First-principles data

Q: What does PET-OMat-S (machine-learned potential) give for HfZr2N3 [P-3m1] (remark: without LO-TO splitting)?
A: The highest optical phonon frequency at Γ is 625 cm^-1.

Q: What does DFT-PBE give for Fe4O3F5 [Amm2] (-2.25% uniaxial strain along [010])?
A: The maximum first-shell F–neighbour separation r<sub>max</sub> is 2.180 Å and the average transverse strain is 0.497 %.

Task: estimate the SevenNet-0 (machine-learned potential) result for MoCoNiSi<sub>6</sub> [P3m1] (at 4.5 GPa).
Answer: mean atomic volume 14 Å³/atom

Q: What does LDA (VWN) give for Fe<sub>7</sub>Ni [C2/m]?
A: The DOS near E<sub>F</sub> (about ±0.2 eV) is 1.034 states/eV per atom, the spin polarization near E<sub>F</sub> is 0.49 % and the highest spin moment of any atom is 2.450 μB.

Task: estimate the DFT (LDA) result for PbGeS<sub>3</sub> [Cm].
Answer: mean first-shell distance at the S site 2.406 Å

Task: estimate the BLYP result for Sn2PbSi [P-4m2].
Answer: minimum optical phonon frequency ω<sub>min</sub> at the Γ point (imaginary modes negative) 38.04 cm^-1

Q: What does DFT-PBE give for WO<sub>3</sub> (tungsten(VI) oxide) [Pbcm]?
A: The mean atomic volume is 14 Å³/atom.
In the lab, WO3 (P21/c) shows a volume of 13.24 Å³/atom (diffraction).

Task: estimate the r²SCAN+D3(BJ) result for LiInO<sub>2</sub> (lithium indium oxide) [P4/nmm].
Answer: theoretical direct gap E<sub>g</sub>,dir 1.681 eV

Task: estimate the DFT-PBEsol result for Cd6Se5Te [R3] (+1% uniaxial strain along [0001]).
Answer: direction-averaged hole mass m<sub>h</sub> (harmonic mean) 0.152 m₀, strain-induced change in total energy 0.501 meV/atom and applied uniaxial stress (σ > 0 for tension) 0.603 GPa

Q: What does DFT-r2SCAN give for SrPd2As2 [I4/mmm] (+1% biaxial strain in the (001) plane) (remark: doubtful: the k-mesh, or the interpolation on it, may be too coarse)?
A: The DOS near E<sub>F</sub> (about ±0.2 eV) is 0.384 states/eV per atom.

Task: estimate the DFT-PBE result for BaSrMg4Bi4 [P-3m1] (+1.2% uniaxial strain along [1-100]).
Answer: lattice parameter a 4.926 Å, unit cell dimension c 16.32 Å, crystal density 5.649 g/cm^3, mean NN distance 3.091 Å, shortest Ba–neighbor distance in the first coordination shell 3.592 Å and maximum first-shell Ba–neighbour separation r<sub>max</sub> 3.604 Å

Task: estimate the DFT-PBEsol result for YAg2 [P6/mmm] (remark: without LO-TO splitting).
Answer: highest optical phonon frequency at Γ 171 cm^-1

Task: estimate the MACE-MPA-0 (machine-learned potential) result for Pb<sub>2</sub>HfSnO<sub>6</sub> [I4/m].
Answer: mean atomic volume 14 Å³/atom

Q: What does DFT-PBE give for Al<sub>2</sub>ScTaO<sub>7</sub> [Cmmm]?
A: The minimum optical phonon frequency ω<sub>min</sub> at the Γ point (imaginary modes negative) is -286.9 cm^-1.

Task: estimate the CHGNet 0.3.0 (machine-learned potential) result for Be<sub>5</sub>Pt [F-43m].
Answer: compression modulus 156 GPa

Task: estimate the rev-vdW-DF2 result for Ta<sub>5</sub>MoN<sub>6</sub> [Pmm2].
Answer: DOS near E<sub>F</sub> (about ±0.4 eV) 0.195 states/eV per atom

Q: What does DFT (LDA) give for a freestanding sheet of Sb2SSeTe (+4.5% biaxial strain in its plane)?
A: The strain-induced change in total energy is 29.70 meV/atom and the average in-plane stress (tensile positive) is 3.569 N/m.

Q: What does PET-OMAD-S (machine-learned potential) give for CdHgZn<sub>2</sub>S<sub>4</sub> [P3m1] (+1% biaxial strain in the (0001) plane)?
A: The strain-induced change in total energy is 1.542 meV/atom and the average of the two in-plane principal stresses (tension taken as positive) is 1.079 GPa.

Task: estimate the MACE-MPA-0 (machine-learned potential) result for HfNb<sub>2</sub>CN<sub>2</sub> [P3m1] (+4.5% shear strain between [1-100] and [0001]).
Answer: strain-induced change in total energy 12.56 meV/atom and shear stress σ<sub>s</sub> 7.960 GPa

Q: What does DFT-PBE give for Al<sub>5</sub>B<sub>2</sub>P<sub>7</sub> [Imm2] (+1.5% biaxial strain in the (001) plane)?
A: The conduction-band effective mass is 0.36 m₀.

Q: What does SevenNet-l3i5 (machine-learned potential) give for IrNiCu<sub>4</sub>Ga<sub>4</sub> [P4mm] (-0.75% uniaxial strain along [001])?
A: The mean atomic volume is 13 Å³/atom.

Task: estimate the MACE-MPA-0 (machine-learned potential) result for MgCu<sub>5</sub>O<sub>6</sub> [Cm].
Answer: compression modulus 127 GPa

Task: estimate the DFT-r2SCAN result for Y4Sb2Se3 [P-43m] (on the lattice of Y4Sb2Te3).
Answer: theoretical E<sub>gap</sub> 0.6 eV

Q: What does DFT-PBEsol give for TlLiI<sub>2</sub> [P4/mmm]?
A: The crystal density is 6.116 g/cm^3, the mean NN distance is 3.406 Å, the lattice parameter a is 3.950 Å, the unit cell dimension c is 8.095 Å and the mean bond length between the Li site and its 8 nearest neighbours is 3.361 Å.

Task: estimate the DFT-PBE result for Sc2SeTe2 [P-6m2] (+1% biaxial strain in the (0001) plane).
Answer: strain perpendicular to the (0001) plane -0.190 %

Q: What does DFT-PBE give for LiAg<sub>3</sub>Cl<sub>4</sub> [P-43m]?
A: The polycrystalline Poisson's ratio ν (Hill average) is 0.425, the longitudinal acoustic velocity (polycrystalline average) is 2.970 km s⁻¹, the transverse acoustic velocity v<sub>T</sub> in polycrystalline form is 1.075 km s⁻¹ and the θ<sub>D</sub> from the mean sound velocity is 123.0 K.

Q: What does MACE-MPA-0 (machine-learned potential) give for LiZnAs (lithium zinc arsenide) [F-43m] (on the lattice of LiZnP)?
A: The Hill-averaged shear modulus G<sub>H</sub> is 37.88 GPa, the modulus of elasticity (Hill average) is 99.35 GPa, the c<sub>11</sub> is 124.8 GPa, the c<sub>12</sub> is 69.24 GPa, the c<sub>44</sub> is 46.66 GPa and the polycrystalline Poisson's ratio ν (Hill average) is 0.311.

Task: estimate the DFT-r2SCAN result for SnGe3 [P3m1] (+1.6% biaxial strain in the (0001) plane, other dimensions held).
Answer: DOS near E<sub>F</sub> (about ±0.2 eV) 0.048 states/eV per atom

Q: What does DFT (LDA) give for ZnSnO<sub>2</sub> [Imma]?
A: The conduction-band effective mass is 0.24 m₀.

Q: What does DFT-PBE give for IrInBi [F-43m]?
A: The DOS near E<sub>F</sub> (about ±0.2 eV) is 0.464 states/eV per atom and the average electron speed at the Fermi level is 6.745 10⁵ m/s.

Task: estimate the DFT-PBEsol result for zinc blende boron phosphide [F-43m] (-1.2% biaxial strain in the (110) plane).
Answer: static ε<sub>r</sub> 9
In the lab, unstrained BP (cubic, F-43m) shows a static permittivity of 11 (298 K).

Q: What does DFT-PBEsol give for InScN2 [P3m1] (remark: without LO-TO splitting)?
A: The highest optical phonon frequency at Γ is 619 cm^-1.